DFT results

| Compound | Symmetry | Case | Functional | Theoretical bandgap [eV] | experiment |
|---|---|---|---|---|---|
| Mn3AlC | Pm-3m | at 10 GPa | r²SCAN | 0.00 | - |
| Pb₂Ca | P6₃/mmc | (0001) biaxial strain, ε = -1% | LDA | 0.00 | - |
| wurtzite GaAs | P63mc | +1.5% uniaxial strain along [0001], other dimensions held | GW (G0W0@PBE) | 0.97 | unstrained GaAs (phase not stated): band gap = 1.4 eV (n+ layer, rounded value) |
| Mg₃SSe₂ | P3m1 | - | HSE06@PBE | 3.61 | - |
| Sc₂GaN₃ | P3m1 | - | WC | 2.49 | - |
| Ti₂SrPbO₆ | Amm2 | - | HSE06 | 3.84 | Pb0.5Sr0.5TiO3 (alloy): optical gap = 3.55 eV (film) |
| Ti₂MgP₂O₁₀ | P2₁/c | shear strain of +0.75% between the [010] and [100] directions | GGA-PBEsol | 3.24 | unstrained Ti2MgP2O10 (P21/c): band gap = 3.37 eV (powder, diffuse reflectance) |
| C54 TiGe₂ | - | - | r2SCAN+rVV10 | 0.00 | band gap = 0 eV (metallic, no gap) |
| HfW₃Se₆Te₂ | Pmm2 | - | PBE+D3(BJ) | 0.00 | - |
| Ir₃TiO₈ | Cmmm | +2% [001] uniaxial strain, lateral dimensions fixed | RPBE | 0.00 | - |
| wurtzite MgO | P6₃mc | (11-20) biaxial strain, ε = +1.5% | SCAN | 4.16 | unstrained MgO (Fm-3m): band gap = 7.8 eV (direct) |
| AlCuAgCo | I-4m2 | - | r2SCAN+rVV10 | 0.00 | - |
| gamma-Ta₅Si₃ | - | - | r²SCAN | 0.00 | band gap = 0 eV (hexagonal, metallic, no gap) |
| Al₄Cu | Ccce | - | RPBE | 0.00 | - |
| NbAgO₃ | R-3 | - | HSE06@PBE | 4.10 | NbAgO3 (perovskite): band gap = 2.7 eV (approximate value) |
| ordered W₀.₇₅Mo₀.₂₅Ge₀.₂₅Si₁.₇₅ | Cm | +3.6% (001) biaxial strain, out-of-plane dimension fixed | GGA-PBEsol | 0.00 | - |